DFT results

Ba3Sc4O9 (R-3m, No. 166)
functional: DFT-r2SCAN
remark: without LO-TO splitting
highest-frequency Γ mode without LO–TO splitting: 728 cm^-1

SrAl2O4 (C2, No. 5)
functional: DFT-r2SCAN
remark: without LO-TO splitting
highest-frequency Γ mode without LO–TO splitting: 923 cm^-1

LaGeSbO6 (P312, No. 149)
functional: DFT-r2SCAN
remark: without LO-TO splitting
highest-frequency Γ mode without LO–TO splitting: 704 cm^-1

pyrochlore Sm2Ti2O7
functional: DFT-r2SCAN
remark: without LO-TO splitting
highest-frequency Γ mode without LO–TO splitting: 758 cm^-1

Ac3CoO6 (Cmc21)
functional: DFT-r2SCAN
remark: without LO-TO splitting
highest-frequency Γ mode without LO–TO splitting: 611 cm^-1

ilmenite-type ZnGeO3 (R-3, No. 148)
functional: DFT-r2SCAN
remark: without LO-TO splitting
highest-frequency Γ mode without LO–TO splitting: 708 cm^-1

CaY2O4 (Pnma, No. 62)
functional: DFT-r2SCAN
remark: without LO-TO splitting
highest-frequency Γ mode without LO–TO splitting: 650 cm^-1

Bi3FeO6 (Cmc21, No. 36)
functional: DFT-r2SCAN
remark: without LO-TO splitting
highest-frequency Γ mode without LO–TO splitting: 610 cm^-1

behierite (TaBO4)
functional: DFT-HSE06
remark: without LO-TO splitting
highest-frequency Γ mode without LO–TO splitting: 1014 cm^-1

alpha-Hg2MoO4
functional: r2SCAN+D4
remark: without LO-TO splitting
highest-frequency Γ mode without LO–TO splitting: 894 cm^-1

Tb(SeO3)Cl (Pnma, No. 62)
functional: DFT-HSE06
remark: without LO-TO splitting
highest-frequency Γ mode without LO–TO splitting: 904 cm^-1

wolframite-type MnMoO4 (P2/c, No. 13)
functional: r2SCAN+U
remark: without LO-TO splitting
highest-frequency Γ mode without LO–TO splitting: 831 cm^-1
lab value: MnMoO4 (C2/m): highest zone-centre phonon 944 cm⁻¹ (powder, Raman spectroscopy)

delafossite AgScO2
functional: DFT-HSE06
remark: without LO-TO splitting
highest-frequency Γ mode without LO–TO splitting: 643 cm^-1

scheelite-type BaWO4
functional: DFT-HSE06
remark: without LO-TO splitting
highest-frequency Γ mode without LO–TO splitting: 960 cm^-1
lab value: highest zone-centre phonon 926 cm⁻¹ (scheelite, single crystal, 300 K, Raman scattering)

LaAgO2 (R-3m, No. 166)
functional: B3LYP
remark: without LO-TO splitting
highest-frequency Γ mode without LO–TO splitting: 557 cm^-1

Ca5Ge3O11 (P-1, No. 2)
functional: DFT-r2SCAN
remark: without LO-TO splitting
highest-frequency Γ mode without LO–TO splitting: 822 cm^-1

CdMoTeO6 (P-421m)
functional: r2SCAN+D4
remark: without LO-TO splitting
highest-frequency Γ mode without LO–TO splitting: 972 cm^-1

SrGeTeO6 (P312)
functional: DFT-HSE06
remark: without LO-TO splitting
highest-frequency Γ mode without LO–TO splitting: 737 cm^-1

BaCa(O2)2 (P4/mmm)
functional: DFT-r2SCAN
remark: without LO-TO splitting
highest-frequency Γ mode without LO–TO splitting: 943 cm^-1

Sr2P2O7 (P-1, No. 2)
functional: DFT-HSE06
remark: without LO-TO splitting
highest-frequency Γ mode without LO–TO splitting: 1195 cm^-1

Ca3Ti2O7 (Cmc21)
functional: DFT-r2SCAN
remark: without LO-TO splitting
highest-frequency Γ mode without LO–TO splitting: 805 cm^-1

ZrSnO4 (Cmmm, No. 65)
functional: DFT-r2SCAN
remark: without LO-TO splitting
highest-frequency Γ mode without LO–TO splitting: 765 cm^-1

HfTi2O6 (C2/m)
functional: DFT-r2SCAN
remark: without LO-TO splitting
highest-frequency Γ mode without LO–TO splitting: 809 cm^-1

YBi3O6 (R-3, No. 148)
functional: DFT-r2SCAN
remark: without LO-TO splitting
highest-frequency Γ mode without LO–TO splitting: 623 cm^-1